formula; symmetry; system; theory; remark; result; observed
ruthenium (Ru); -; -1.5% strain applied along the [0001] axis; PBEsol; -; calculated band gap 0.00 eV; unstrained Ru (P63/mmc): band gap = 0 eV (a metal, no gap)
lanthanum nitride (LaN); P6_3/mmc, No. 194; -; PBEsol; -; volume 20.9 Å3/atom; LaN (Fm-3m): volume = 18.30 Å³/atom (diffraction)
ZrAuGa2 intermetallic; P4/mmm, No. 123; -; HSE06; -; heat of formation -0.58 eV atom⁻¹; -
Pt3Se6S2; P1, No. 1; -; LAK; doubtful: it includes the strain energy of another functional's geometry; heat of formation -0.15 eV atom⁻¹; -